| formula | space group | case | functional | remark | computed energy band gap [eV] | experiment |
|---|---|---|---|---|---|---|
| GdTiO3 | P63/mmc, no. 194 | - | HSE06 | doubtful: the run may have ended in a false, metastable or unconverged electronic or spin state | 0.00 | - |
| Tl5Br4I | C2/m | - | HSE06 | - | 2.84 | - |
| TaTi4S7Se3 | P3m1, no. 156 | at the lattice parameters of TaSn4S7Se3 | HSE06+D3(BJ) | - | 0.00 | - |
| W2Si3C5 | Imm2 | -3% uniaxial strain along [010] | mBEEF | - | 0.00 | - |
| Nb3MoAs6 | Cm, no. 8 | P = 12 GPa | r2SCAN | - | 0.00 | - |
| 2H beta-GaSe | - | uniaxial [11-20] strain of +1% | HSE06+D3 | - | 1.84 | unstrained GaSe (P63/mmc): band gap = 2.0 eV |
| NbPd6Cu | Cmmm, no. 65 | P4/mmm ordering | HSE06 | - | 0.00 | - |
| zinc-blende InSb | F-43m | +0.8% biaxial strain in the (110) plane | r2SCAN | - | 0.00 | unstrained InSb (sphalerite, F-43m): band gap = 0.18 eV (at Γ) |
| Sr2Pt4AgSb3 | P-4m2, no. 115 | - | HSE06 | - | 0.00 | - |
| Zn2SiO4 phase II | - | P = 5 GPa | r²SCANh | - | 4.47 | Zn2SiO4 (willemite, R-3) at ambient pressure: band gap = 5.4 eV |
| Cs2TlCl5 | I4mm, no. 107 | +1.5% strain along [110], no Poisson relaxation | WC | - | 2.47 | - |
| Hg2PoTe | P4/mmm, no. 123 | uniaxial [110] strain of +2% | MS-B86bl | - | 0.00 | - |
| Hg2Cd4S3Se3 | P3m1 | at 2 GPa | PBEsol | doubtful: the gap is so narrow that the bands may be crossed or inverted | 0.09 | - |
| BAl3P3As | P3m1, no. 156 | - | mBEEF | - | 0.90 | - |
| Ba4AgAu2Bi | R3m | R3m order with 25% unlike pairs | GAM | - | 0.00 | - |
| HfNb3Si2Ge2 | Pm, no. 6 | - | r2SCAN | - | 0.00 | - |
| Pb2BiSbTe5 | P1, no. 1 | - | LDA | - | 0.51 | - |
| rock salt GeC | - | - | optB88-vdW | - | 0.00 | - |
| CaInBr3 | R3m, no. 160 | at the lattice parameters of CaInCl3 | HSE06 | - | 4.28 | - |
| ordered CdSiP0.5As1.5 | C2, no. 5 | P1 ordering, 67% unlike pairs | HSE06 | - | 1.75 | - |
| C4F6 | R-3m, no. 166 | P = 3 GPa | r2SCAN | - | 6.36 | - |
| Al6N2P3Sb | Pm, no. 6 | - | SCAN | - | 0.00 | - |
| BaSrIn4O8 | P-31m | - | DD-r²SCANH | - | 3.63 | - |
| La2Ni3MnSn4 | P-4m2 | - | HSE06 | not the ground state | 0.00 | - |
| Mg2CuAlSe4 | I-42m, no. 121 | - | LDA (VWN) | - | 1.31 | - |
| Mg2HfPb | P4/mmm, no. 123 | +6.75% shear deformation between [100] and [001] | HSE06 | - | 0.00 | - |
| ordered GeS0.25Se0.5Te0.25 | P2/m, no. 10 | P = 1.5 GPa | GAM | doubtful: so small a gap may close between the k-points | 0.09 | - |
| Co4Cu5Ni | P2/m | -0.8% uniaxial strain along [100] | PBEsol+DMFT | - | 0.00 | - |
| Fe3CoPd2Ni6 | P4mm | +1% biaxial strain in the (110) plane | HSEsol | - | 0.00 | - |
| LiNbO3-type ZnGeO3 | R3c | at 3 GPa | SCAN | - | 2.44 | - |
| H3CdSCl3 | Pm, no. 6 | - | B1WC | - | 2.79 | - |
| ordered Hg0.2Mg0.4Zn0.4Se0.2Te0.8 | Cm, no. 8 | under biaxial strain of +2% in the (010) plane | HSE06 | - | 0.96 | - |